Task: estimate the EAM (force field) result for MoAu5 (No. 189) (-1% biaxial strain parallel to (0001)).
Answer: volume 17.0 Å³ per atom

Task: estimate the r2SCAN result for Ag2SnSe2Te (Cmc21).
Answer: volume 29.7 Å³ per atom

Task: estimate the HSE06 result for Hg8Ge (No. 139).
Answer: volume 24.6 Å³ per atom

Task: estimate the PBEsol result for B2CS (No. 122).
Answer: volume 8.7 Å³ per atom

Q: What does PBEsol give for TiLi (No. 129)?
A: The volume is 18.0 Å³ per atom.

Task: estimate the PBEsol result for VSiO2 (No. 166).
Answer: volume 9.5 Å³ per atom

Task: estimate the SevenNet-0 (machine-learned potential) result for Nb3GaC2 (No. 194).
Answer: volume 13.7 Å³ per atom

Q: What does PBEsol give for 2H-barium nickel trioxide (+1% biaxial strain parallel to (11-20))?
A: The volume is 13.1 Å³ per atom.
Experiment gives unstrained BaNiO3 (P63/mmc) a volume of 13.20 Å³/atom (diffraction).

Q: What does PET-OMat-S (machine-learned potential) give for CoPtSi (No. 129) (-0.75% [001] uniaxial strain)?
A: The volume is 12.9 Å³ per atom.

Task: estimate the PET-OMat-S (machine-learned potential) result for SrCu (No. 166) (-0.75% biaxial strain parallel to (0001)).
Answer: volume 30.7 Å³ per atom

Task: estimate the PBEsol result for Y2FeC (No. 71) (nonmagnetic calculation).
Answer: volume 20.2 Å³ per atom

Task: estimate the PBEsol result for Na2MnSnO4 (P2/m) (spins ferromagnetic).
Answer: volume 11.9 Å³ per atom

Q: What does PBEsol give for Ti8CoPd3 (No. 123) (+1% biaxial strain parallel to (110))?
A: The volume is 15.3 Å³ per atom.

Task: estimate the LDA result for V2Mo3 (No. 166).
Answer: volume 14.0 Å³ per atom

Q: What does AM05 give for Heusler Ni2CuSn?
A: The volume is 12.9 Å³ per atom.
In the lab, it shows a volume of 13.05 Å³/atom (diffraction).

Q: What does PBEsol give for Mn2Au3 (No. 139)?
A: The volume is 15.9 Å³ per atom.